With DFT (PBEsol), we obtain for Na3Cl2I(10-10) surface [P-3m1, trigonal] (11.0 Å film) an ionization potential of 5.7 eV.
With DFT (PBEsol), we obtain for Sr2HfSiO6(110) surface [Fm-3m, cubic] (8.2 Å film) an ionization potential of 5.2 eV.
With PBE0@PBE, we obtain for a (100) film of CsNa2BO3 (about 9 Å thick, with S for the outermost O) an ionization potential of 4.8 eV.
Calculations on an atomically thin sheet of GeCrTe3 with DFT (r2SCAN) yield an ionization potential of 5.2 eV.
Calculations on ordered Sc0.6Al0.4N(100) surface [C2/m, monoclinic] (13.9 Å film) with HSE06+D3(BJ) yield an ionization potential of 5.0 eV.
With DFT (PBEsol), we obtain for As substituting for Te (site 3 of 3) in a sheet of Al2TeSe (11.1% As) an ionization potential of 5.3 eV.
With DFT (r2SCAN), we obtain for vacancy-ordered double perovskite cesium tin(IV) iodide(111) surface (20.9 Å film) an ionization potential of 6.0 eV. Experimentally, Cs2SnI6 (Fm-3m) has an ionisation energy of 5.94 eV (powder, 300 K, UPS).
With hybrid DFT (HSE06), we obtain for the (110) surface of chalcopyrite ZnSnAs2 [I-42d] (10.3 Å film) an ionization potential of 5.2 eV.
Calculations on the (001) surface of Sr2PdO3 [Immm] (19.1 Å film) with DFT (r2SCAN) yield an ionization potential of 2.9 eV.
With DFT (PBEsol), we obtain for a (110) surface slab of magnesium telluride (MgTe) (about 12 Å thick, with S for the outermost Te) an ionization potential of 4.4 eV.
With PBEsol+D3(BJ), we obtain for CdZnSSe(11-20) surface [P3m1, trigonal] (8.2 Å film) an ionization potential of 6.0 eV.
With hybrid DFT (HSE06), we obtain for the (0001) surface of Te [P3121] (6.0 Å film) an ionization potential of 6.0 eV. In experiments on Te (P3121), the ionisation energy is 4.9 eV (photoemission threshold).